Computed values

wurtzite gallium(III) phosphide (space group P6_3mc, no. 186); PBEsol+D3(BJ); calculated band gap 1.3 eV; vs measured: GaP (P63mc): band gap 2.19 eV (nanostructure, film, 10 K, photoluminescence excitation)
B1 strontium selenide, (110) face, 11.0 Å thick layer; PBE0@PBE; calculated band gap 3.3 eV; vs measured: bulk SrSe (NaCl type, Fm-3m): optical gap 3.73 eV (300 K, absorption edge)
HfZrO4 (space group I41/a); GW (G0W0 from PBEsol); calculated band gap 6.0 eV
MgZnO2 (space group R-3m); PBEsol+D3; calculated band gap 2.6 eV; vs measured: Mg0.5Zn0.5O (alloy): band gap 4.5 eV (film, metastable solid solution)